First-principles data

## EuRu4Sb12 in Im-3
HSE06, corrected for spin-orbit coupling results
ΔE<sub>f</sub>: -0.4 eV atom⁻¹

## wurtzite GaN
PET-OMat (a learned potential that was trained on PBE), at its own relaxed structure and not DFT's results
cell volume per atom: 12 Å^3/atom
observed: volume 11.52 Å³/atom (diffraction)

## rock-salt PbSe in Fm-3m, cubic
HSE06 hybrid DFT results
calculated smallest direct gap: 0.79 eV
observed: smallest direct gap 0.29 eV (rocksalt, 300 K)

## Cr<sub>3</sub>Si in Pm-3n, cubic
PBE0 results
remark: in its own antiferromagnetic order
total magnetic moment per atom: 0.0 μ_B/atom